wurtzite CdSe (space group P6₃mc, no. 186), ε_biax = +2% in the (10-10) plane
functional: HSE06 hybrid DFT
cell volume per atom: 30 Å³/atom
observed: unstrained CdSe (P63mc): volume 28.05 Å³/atom (diffraction)

Mo₅NbW₂ (space group I4/mmm, no. 139)
functional: GGA-PBEsol
cell volume per atom: 16 Å³/atom

Al₂GaP₃ (space group Imm2, no. 44), -1% uniaxial strain parallel to [100]
functional: r2SCAN meta-GGA
cell volume per atom: 20 Å³/atom

InGa2Al2As5 (space group I-4m2), -3% uniaxial strain along [110]
functional: HSE06 hybrid DFT
cell volume per atom: 24 Å³/atom

MgN₄Sc₂Sn (space group I-42m, no. 121)
functional: DFT-LDA
cell volume per atom: 14 Å³/atom

AuPS2 (space group Pm), -1% biaxial strain in the (100) plane
functional: r2SCAN+D3(BJ)
cell volume per atom: 22 Å³/atom

Rh2O3(II)-type Ga₂O₃, ε_biax = +0.5% in the (010) plane
functional: HSE06 hybrid DFT
cell volume per atom: 9 Å³/atom
observed: unstrained Ga2O3 (C2/m): volume 10.44 Å³/atom (273 K, diffraction)

Bi₃Br₂IPb₆ (space group C2/m, no. 12)
functional: GGA-PBEsol
cell volume per atom: 34 Å³/atom

LiAg3TiSe2S2 (space group Cmm2)
functional: SevenNet-0+D3(BJ) (machine-learned potential)
cell volume per atom: 23 Å³/atom

AgCuAl2 (space group I-4m2)
functional: PET-OMat-S (machine-learned potential)
cell volume per atom: 15 Å³/atom

Au₉HfTi₂ (space group P-3m1, no. 164)
functional: MACE-MPA-0 (machine-learned potential)
cell volume per atom: 18 Å³/atom

As₃B₃GaP (space group P3m1, no. 156)
functional: SCAN
cell volume per atom: 15 Å³/atom

A15 Mo
functional: GGA-PBEsol
cell volume per atom: 16 Å³/atom
observed: Mo (Im-3m): volume 15.59 Å³/atom (diffraction)

BaSe₃ (space group Aea2, no. 41)
functional: PBEsol+D3(BJ)
cell volume per atom: 29 Å³/atom
observed: BaSe3 (P-421m): volume 28.15 Å³/atom (diffraction)

Ge₂LaMgNi₂ (space group P-3m1, no. 164)
functional: GGA-PBEsol
cell volume per atom: 17 Å³/atom

Br₂ClCsPb (space group Cmc2₁, no. 36)
functional: r2SCAN+SOC
cell volume per atom: 37 Å³/atom

Cl₃InMg (space group Pm-3m, no. 221)
functional: AM05
cell volume per atom: 25 Å³/atom

rhombohedral Bi₂Te₃, -3.6% uniaxial strain parallel to [1-100]
functional: vdW-DF-C09
cell volume per atom: 34 Å³/atom
observed: unstrained Bi2Te3 (R-3m): volume 33.95 Å³/atom (diffraction)

CuPdSc₂ (space group P4/mmm, no. 123)
functional: HSE06 hybrid DFT
cell volume per atom: 18 Å³/atom

AlLiMg₂O₄ (space group I-42m, no. 121)
functional: r2SCAN meta-GGA
cell volume per atom: 11 Å³/atom

GeSi3 (space group Pmm2)
functional: GFN1-xTB (tight binding)
cell volume per atom: 23 Å³/atom

CaCuSi₂ (space group P6₃/mmc, no. 194)
functional: GGA-PBEsol
cell volume per atom: 18 Å³/atom

CuRu₂ (space group I4/mmm, no. 139)
functional: WC
cell volume per atom: 13 Å³/atom

HfZr4 (space group Immm), -1% biaxial strain in the (010) plane
functional: r2SCAN+SOC
cell volume per atom: 23 Å³/atom